Simulation summary

Q: What does PBE give for monoclinic AuIO$_4$ [#15]?
A: The calculated band gap is 1.00 eV.

Q: What does an optimally tuned hybrid with spin-orbit coupling give for tetragonal potassium tetrafluoroiodate [#140]?
A: The calculated band gap is 8.07 eV.

Q: What does rev-vdW-DF2 give for Ge2SeS [Pmc21]?
A: The calculated band gap is 0.12 eV.
Measurements on Ge2SeS (alloy, Pnma) find a band gap of 1.28 eV (optical absorption).

Q: What does r2SCAN give for monoclinic Cr$_2$SeS$_2$ [#12]?
A: The calculated band gap is 0.00 eV.

Q: What does r2SCAN give for monoclinic NaCu$_4$S$_4$ [#12]?
A: The calculated band gap is 0.00 eV.

Task: estimate the HSE06 result for rhombohedral PtZrSe$_2$S$_2$ [#166].
Answer: calculated band gap 0.94 eV

Task: estimate the HSE06 result for cubic mercury(II) bromide iodide [#198].
Answer: calculated band gap 3.12 eV
Measurements on HgIBr (alloy, Cmc21) find a band gap of 2.7 eV (approximate absorption edge from UV-vis diffuse reflectance).

Task: estimate the HSE06 result for Ag2FeSnS4 [I-42m].
Answer: calculated band gap 1.82 eV

Q: What does r2SCAN give for orthorhombic LaMg$_2$Ni [#63]?
A: The calculated band gap is 0.00 eV.

Task: estimate the HSE06 result for tetragonal lanthanum oxyfluoride [#131].
Answer: calculated band gap 6.13 eV

Task: estimate the PBE result for Ca [Im-3m].
Answer: calculated band gap 0.00 eV
Experiment gives Ca (fcc, Fm-3m) a band gap of 0 eV (a metal, no gap).

Task: estimate the HSEsol result for Ni2In-type strontium hydride.
Answer: calculated band gap 2.01 eV

Q: What does r2SCAN give for L12 NiPt3 [Pm-3m]?
A: The calculated band gap is 0.00 eV.

Q: What does GW (G₀W₀@HSE06) give for TlTeBrF6 [R3m] (start: HSE06)?
A: The calculated band gap is 4.84 eV.

Task: estimate the PBE result for tetragonal EuBi$_2$O$_4$I [#123].
Answer: calculated band gap 0.13 eV

Q: What does HSE06 give for orthorhombic CsPbBi [#44]?
A: The calculated band gap is 0.83 eV.

Task: estimate the r2SCAN+U result for Li3Fe2As3O8 [Pm].
Answer: calculated band gap 2.81 eV

Task: estimate the QSGW result for orthorhombic Cs$_2$P$_3$ [#69].
Answer: calculated band gap 2.43 eV

Task: estimate the HSE06 result for Hg3Cl2 [I4/mmm].
Answer: calculated band gap 2.52 eV

Q: What does HSE06 give for monoclinic BiCu$_2$I$_5$ [#8]?
A: The calculated band gap is 1.70 eV.

Q: What does G0W0 with spin-orbit coupling give for LiAgF4 [C2/c]?
A: The calculated band gap is 4.93 eV.

Q: What does r2SCAN give for orthorhombic ZrTaB$_8$ [#38]?
A: The calculated band gap is 0.00 eV.

Q: What does HSE06 give for trigonal LuCuTeSe [#156]?
A: The calculated band gap is 1.61 eV.

Q: What does HSE06 give for TmOBr [P4/mmm] (remark: 4f levels left out)?
A: The calculated band gap is 1.85 eV.

Q: What does r2SCAN+rVV10 give for scheelite-type thorium germanate?
A: The calculated band gap is 4.90 eV.

Task: estimate the HSE06 result for monoclinic B$_4$PS$_3$ [#10].
Answer: calculated band gap 2.84 eV

Q: What does HSE06 give for NaCu3S2 [C2/m]?
A: The calculated band gap is 1.36 eV.

Task: estimate the r2SCAN+U result for tetragonal lithium iron silicate [#121].
Answer: calculated band gap 3.21 eV

Q: What does r2SCAN+rVV10 give for 4H-cadmium(II) iodide?
A: The calculated band gap is 2.62 eV.
Experiment gives CdI2 (P63mc) a band gap of 3.47 eV (an indirect gap, at an unstated temperature, from the absorption edge).

Task: estimate the r2SCAN result for tetragonal MnFeRh$_2$Te$_2$ [#115].
Answer: calculated band gap 0.00 eV

Q: What does r2SCAN give for orthorhombic Nb$_4$MnB$_5$ [#63]?
A: The calculated band gap is 0.00 eV.

Q: What does HSE06 give for hexagonal LuTlPo$_2$ [#194]?
A: The calculated band gap is 0.63 eV.